Calculated properties

Calculations on In2N4ScY [R-3m, no. 166] with GGA-PBEsol yield a formation energy from the elements of -0.90 eV atom⁻¹.
Calculations on MoSSe7W3 [P3m1, no. 156] with PBE+D3(BJ) yield a formation energy from the elements of -0.64 eV atom⁻¹.
With GGA-PBEsol, we obtain for Mo2Ta [I4/mmm, no. 139] (remark: doubtful: it includes the strain energy of another functional's geometry) a formation energy from the elements of -0.16 eV atom⁻¹.
With GGA-PBEsol, we obtain for HfPdSe4 [P2/m, no. 10] (remark: doubtful: it includes the strain energy of another functional's geometry) a formation energy from the elements of -0.73 eV atom⁻¹.
With MACE-MPA-0 (machine-learned potential), we obtain for GeHfN2 [P4/mmm, no. 123] a formation energy from the elements of -0.51 eV atom⁻¹.
With GGA-PBE, we obtain for Ga4PAs2Sb [Cm] (remark: doubtful: it includes the strain energy of another functional's geometry) a formation energy from the elements of -0.27 eV atom⁻¹.
Calculations on YSc2InN4 [P2/m] with MACE-MPA-0 (machine-learned potential) yield a formation energy from the elements of -1.33 eV atom⁻¹.
Calculations on GeIn4O8 [C2/m, no. 12] with MACE-MPA-0 (machine-learned potential) yield a formation energy from the elements of -1.66 eV atom⁻¹.
With GGA-PBEsol, we obtain for Be2Cd4Se3Te3 [P3m1] a formation energy from the elements of -0.39 eV atom⁻¹.
Calculations on K2Mn6O7 [P42/mnm, no. 136] with PBE+U yield a formation energy from the elements of -1.87 eV atom⁻¹.
Calculations on Al2InN4Y [P2/m, no. 10] with SevenNet-l3i5 (machine-learned potential) yield a formation energy from the elements of -0.82 eV atom⁻¹.
Calculations on MgCdO2 [P3m1] with r²SCAN yield a formation energy from the elements of -1.97 eV atom⁻¹.
With SCAN, we obtain for SnC3O8 [C2/m] (remark: doubtful: it includes the strain energy of another functional's geometry) a formation energy from the elements of 0.20 eV atom⁻¹.
Calculations on SiC [P-6m2] with GGA-PBEsol (remark: doubtful: it includes the strain energy of another functional's geometry) yield a formation energy from the elements of 0.97 eV atom⁻¹. In the lab, SiC (3C, F-43m) shows a formation enthalpy of -64 kJ/mol.
With r²SCAN, we obtain for Bh-ordered CoPt (remark: doubtful: it includes the strain energy of another functional's geometry) a formation energy from the elements of -0.06 eV atom⁻¹. In the lab, CoPt (P4/mmm) shows a formation enthalpy of -25 kJ/mol (thermochemical compilation).
Calculations on AlN6Sc3Y2 [C2/m, no. 12] with GGA-PBE yield a formation energy from the elements of -1.58 eV atom⁻¹.
With DFT-LDA, we obtain for C5GeSi5Sn [P3m1, no. 156] (remark: doubtful: it includes the strain energy of another functional's geometry) a formation energy from the elements of -0.07 eV atom⁻¹.
Calculations on Hf5N8Si [F-43m, no. 216] with PET-OMAD-S (machine-learned potential) yield a formation energy from the elements of -1.59 eV atom⁻¹.
With DFT-LDA, we obtain for Sn2Cd4Se3Te3 [P3m1] a formation energy from the elements of -0.20 eV atom⁻¹.
With GGA-PBE, we obtain for WTiCSi [R3m] a formation energy from the elements of -0.37 eV atom⁻¹.
Calculations on Eu2STe [P4/mmm, no. 123] with SevenNet-l3i5 (machine-learned potential) yield a formation energy from the elements of -1.82 eV atom⁻¹.
With PBE+D3(BJ), we obtain for Cl2MoP2Re [P-6m2, no. 187] a formation energy from the elements of 0.17 eV atom⁻¹.
With GGA-PBEsol, we obtain for GaNaS2 [I4/mcm, no. 140] a formation energy from the elements of -0.95 eV atom⁻¹.
Calculations on C3Hf2NZr2 [R-3m, no. 166] with PET-OMat-S (machine-learned potential) yield a formation energy from the elements of -1.21 eV atom⁻¹.